Computed values

## antifluorite Na2Se [Fm-3m], (110) surface, 19.4 Å film
rSCAN results
electron affinity: 2.51 eV

## TiZrPTe2, neutral Te-on-P antisite defect (TeP) in a sheet, periodic cell with 35 atoms
PBE results
remark: doubtful
workfunction: 4.98 eV

## MoGeSi [P21/m, no. 11], (010) face, 5.1 Å thick film
PBE results
DOS within ~0.2 eV of E_F: 0.593 states/eV per atom

## 1T-Li2MnO2
PBE+U results
largest on-site spin moment: 4.493 Bohr magnetons

## Sc3AlN4 [C2/m, no. 12], (010) face, 7.7 Å thick film
PBEsol results
electron affinity: 2.92 eV

## MgSiO3 [C2/m, no. 12], (100) face, 12.6 Å thick film
PBE results
IP: 7.70 eV

## PdAs2 [I4/mmm, no. 139], sheet, 5-layer slab
LDA (VWN) results
remark: doubtful
DOS within ~0.2 eV of E_F: 0.425 states/eV per atom

## NaTaO3 [R-3, no. 148]
r2SCAN results
E_form: -2.90 eV atom⁻¹
experiment: NaTaO3 (orthorhombic perovskite, Pnma): formation enthalpy = -1378 kJ/mol (powder, 298 K, oxide melt solution calorimetry with thermochemical cycle)